Calculated properties

GeSiO4 [P21], neutral Ge-on-Si antisite, 24-atom cell
functional: HSE06@PBE
theoretical max. energy gap near EF: 5.655 eV
theoretical occupied-unoccupied gap: 5.655 eV

WSSe, Bi substituting for Se in a sheet, 14.3% Bi
functional: HSE
theoretical max. energy gap near EF: 1.544 eV
theoretical occupied-unoccupied gap: 0.375 eV
net spin magnetic moment per cell: 1 Bohr magnetons
maximum site-projected spin moment: 0.205 Bohr magnetons

rhombohedral Y₂Sc₂InN₅ [R3m]
functional: HSE
theoretical max. energy gap near EF: 1.555 eV
theoretical occupied-unoccupied gap: 1.555 eV

orthorhombic YInN₂ [Cmmm], carbon-on-nitrogen substitution (C_{N}) (site 3 of 4), 6.25% C-doped
functional: mBJ
remark: doubtful
theoretical max. energy gap near EF: 0.807 eV

orthorhombic Mg₇ZnO₈ [Cmmm], fluorine-on-oxygen substitution (F_{O}) (site 2 of 4), 1 out of 16
functional: GGA-PBE
theoretical max. energy gap near EF: 3.432 eV
theoretical occupied-unoccupied gap: 0.000 eV

monoclinic NbSbO₅ [Cc], neutral vacant oxygen site (Vac_{O}) (next to 1 Nb and 2 Sb), supercell size: 28 atoms
functional: HSE06@PBE
theoretical max. energy gap near EF: 2.506 eV
theoretical occupied-unoccupied gap: 2.506 eV

orthorhombic InAlGaN₃ [Pmm2], neutral vacant indium site (Vac_{In}) (site 2 of 2), supercell size: 24 atoms
functional: HSE06@PBE
remark: doubtful
theoretical max. energy gap near EF: 0.789 eV

LaAlO3 [Imma], Ca substituting for La, 12.5% Ca
functional: LAK
theoretical max. energy gap near EF: 4.553 eV
theoretical occupied-unoccupied gap: 0.000 eV
lab value: undoped LaAlO3 (R-3c): band gap = 5.6 eV (single crystal, optical measurement)

rhombohedral SrMgSe₂ [R3̄m], neutral interstitial lithium (Liᵢ), biaxial ε∥ = -1.5% in (0001) ({111} in cubic indices), 28 atoms/cell
functional: GGA-PBEsol
theoretical max. energy gap near EF: 2.250 eV
theoretical occupied-unoccupied gap: 0.000 eV

monoclinic cuprous chromite [C2/m]
functional: HSE
theoretical max. energy gap near EF: 3.191 eV
theoretical occupied-unoccupied gap: 3.191 eV
maximum site-projected spin moment: 2.873 Bohr magnetons
lab value: CuCrO2 (R-3m): ordered moment = 2.8 μB (single crystal, for Cr, 5 K, neutron diffraction); CuCrO2 (R-3m): band gap = 3.2 eV

altaite (lead telluride)
functional: HSE
theoretical max. energy gap near EF: 1.112 eV
theoretical occupied-unoccupied gap: 1.112 eV
lab value: band gap = 0.29 eV (NaCl type, at L)

rhombohedral Ba₂BiTaO₆, silicon-on-bismuth substitution (Si_{Bi}), 1 out of 4
functional: HSE06@PBE
remark: doubtful
theoretical max. energy gap near EF: 1.952 eV
net spin magnetic moment per cell: 1 Bohr magnetons
maximum site-projected spin moment: 0.274 Bohr magnetons
lab value: Ba2BiTaO6 (R-3): band gap = 3.2 eV (film, 40 nm, optical absorption)

rhombohedral InGaO₃ [R3c], neutral indium on the gallium site (In_{Ga}), supercell size: 40 atoms
functional: HSE06@PBE
theoretical max. energy gap near EF: 3.006 eV
theoretical occupied-unoccupied gap: 3.006 eV
lab value: undoped InGaO3 (β-Ga2O3 type, C2/m): band gap = 3.3 eV (approximate)

chalcopyrite BeGeP₂
functional: r²SCAN
theoretical max. energy gap near EF: 1.088 eV
theoretical occupied-unoccupied gap: 1.088 eV

Al3AsSb2 [Cm], neutral As-on-Sb antisite, 30-atom cell
functional: GGA-PBE
theoretical max. energy gap near EF: 1.098 eV
theoretical occupied-unoccupied gap: 1.098 eV

β-silicon nitride, neutral vacant nitrogen site (Vac_{N}) (site 2 of 2), supercell size: 28 atoms
functional: GGA-PBE
theoretical max. energy gap near EF: 1.084 eV
theoretical occupied-unoccupied gap: 0.000 eV
lab value: undoped Si3N4 (amorphous): band gap = 5.0 eV (stoichiometric)

Na5H7Se4O18 [P-1]
functional: LAK
theoretical max. energy gap near EF: 4.307 eV
theoretical occupied-unoccupied gap: 4.307 eV

hexagonal Na₆MgO₄ [P6₃mc], neutral vacant oxygen site (Vac_{O}) (6-fold site), supercell size: 44 atoms
functional: PBE0@PBE
theoretical max. energy gap near EF: 2.234 eV
theoretical occupied-unoccupied gap: 1.625 eV

trigonal SnSi₅C₆ [P3m1], neutral vacant silicon site (Vac_{Si}) (site 3 of 5), supercell size: 48 atoms
functional: DFT-LDA
remark: doubtful
theoretical max. energy gap near EF: 0.884 eV

orthorhombic MoW₃S₈ [Imm2]
functional: r2SCAN+D3(BJ)-ATM
theoretical max. energy gap near EF: 0.939 eV
theoretical occupied-unoccupied gap: 0.939 eV
lab value: Mo0.25W0.75S2 (alloy, P63/mmc): band gap = 2.27 eV (1 layer, 300 K, scanning tunnelling spectroscopy)

orthorhombic magnesium silicon nitride, silver-on-magnesium substitution (Ag_{Mg}), 1 out of 8
functional: HSE06+D3(BJ)
theoretical max. energy gap near EF: 3.502 eV
theoretical occupied-unoccupied gap: 0.500 eV
maximum site-projected spin moment: 0.296 Bohr magnetons
lab value: undoped MgSiN2 (wurtzite-type superstructure, orthorhombic, Pna21): band gap = 5.6 eV (powder, X-ray absorption and emission spectroscopy)

In6TeSe3S2, sheet
functional: HSE06@PBE
theoretical max. energy gap near EF: 2.485 eV
theoretical occupied-unoccupied gap: 2.485 eV

1T-hafnium diselenide [P3̄m1], bismuth-on-hafnium substitution (Bi_{Hf}), 1 out of 9
functional: DFT-LDA
theoretical max. energy gap near EF: 0.318 eV
theoretical occupied-unoccupied gap: 0.000 eV
lab value: undoped HfSe2 (P-3m1): band gap = 1.1 eV

monoclinic GeSi₂O₆ [C2], aluminum-on-germanium substitution (Al_{Ge}), 1 out of 4
functional: HSE
theoretical max. energy gap near EF: 5.664 eV
theoretical occupied-unoccupied gap: 0.602 eV
net spin magnetic moment per cell: 1 Bohr magnetons
maximum site-projected spin moment: 0.250 Bohr magnetons

rhombohedral Cd₂SeTe [R3m]
functional: GGA-PBE
theoretical max. energy gap near EF: 0.281 eV
theoretical occupied-unoccupied gap: 0.281 eV

hexagonal gallium nitride, neutral vacant gallium site (Vac_{Ga}), supercell size: 36 atoms
functional: PBE0@PBE
theoretical max. energy gap near EF: 1.363 eV
theoretical occupied-unoccupied gap: 1.004 eV
net spin magnetic moment per cell: 3 Bohr magnetons
maximum site-projected spin moment: 0.233 Bohr magnetons
lab value: undoped GaN (wurtzite, P63mc): band gap = 3.51 eV (2 K)

hexagonal Li₈TiO₆ [P6₃cm], neutral vacant oxygen site (Vac_{O}) (next to 4 Li and 1 Ti), supercell size: 30 atoms
functional: HSE
remark: doubtful
theoretical max. energy gap near EF: 2.526 eV

trigonal Mo₄S₃Se₅ [P3m1]
functional: HSE06@PBE
theoretical max. energy gap near EF: 0.728 eV
theoretical occupied-unoccupied gap: 0.728 eV

orthorhombic thorium dioxide [Pnma]
functional: r²SCAN
theoretical max. energy gap near EF: 4.022 eV
theoretical occupied-unoccupied gap: 4.022 eV
lab value: ThO2 (Fm-3m): band gap = 5.75 eV

Bi3SbTe6 [P1], neutral Te vacancy (site 2 of 6), 30-atom cell
functional: HSE06@PBE
theoretical max. energy gap near EF: 0.612 eV
theoretical occupied-unoccupied gap: 0.612 eV

trigonal SbBN₂ [P3̄m1], carbon-on-nitrogen substitution (C_{N}) (next to 3 B), 1 out of 16
functional: HSE06@PBE
remark: doubtful
theoretical max. energy gap near EF: 1.420 eV

tetragonal Hf₃ZrO₈ [I4̄2m]
functional: PBE0
theoretical max. energy gap near EF: 6.890 eV
theoretical occupied-unoccupied gap: 6.890 eV